W2S3Te in P3m1 (-2% uniaxial strain along [11-20]) was studied in HSE06+D3(BJ), where its calculated min. direct gap equals 1.515 eV.

Within DD-r²SCANH, trigonal Ba2 H2 Se1 in P-3m1 is found to have a calculated min. direct gap of 4.168 eV.

wurtzite zinc telluride (+1.12% shear deformation between [0001] and [1-100]) was studied in LAK, where its calculated min. direct gap equals 2.076 eV. As measured, ZnTe (P63mc) has a band gap of 2.3 eV (nanostructure, micro-photoluminescence of single nanowires at room temperature).

Within DFT-PBEsol, trigonal Cd2 Mg1 S6 Zn3 in P3m1 is found to have a calculated min. direct gap of 1.495 eV.

Within WC, rhombohedral Ba2 Bi1 O6 Os1 in R-3 (at a pressure of 6 GPa) (remark: not the ground state) is found to have a total magnetic moment per atom of 0.30 μB/atom.

tetragonal Al1 Li1 S4 Sn1 in I-4 was studied in DFT-PBEsol, where its E_f equals -0.88 eV/atom.

monoclinic Bi1 S1 Te1 in C2/m was studied in rev-vdW-DF2, where its E_f equals -0.27 eV/atom.

Within DFT-HSE06, tetragonal Ag2 Ge1 Hg1 Se4 in I-42m is found to have a calculated band-gap energy of 0.64 eV.

monoclinic Mo1 S1 Se1 in Cm (+2.25% (100) biaxial strain, out-of-plane dimension fixed) was studied in rVV10, where its frequency of the lowest Γ-point optical mode (negative values denote imaginary frequencies) equals 110.3 cm^-1.

Within DFT-HSE06, Rb4Sn3GeSb2Bi2 in Cm is found to have a directional harmonic mean hole mass ⟨1/mh*⟩⁻¹ of 0.258 m0 and a mixing energy relative to Rb2Sn2SbBi and Rb2Ge2SbBi in the P3m1 structure of 8.890 meV per atom.

Rb2In2PbSn in P4mm (+1.8% shear strain between [001] and [110]) was studied in MACE-MPA-0 (machine-learned potential), where its frequency of the lowest Γ-point optical mode (negative values denote imaginary frequencies) equals 41.39 cm^-1.

Within BEEF-vdW, tetragonal Cu1 Ga1 Mg2 Se4 in I-42m is found to have a calculated band-gap energy of 0.94 eV.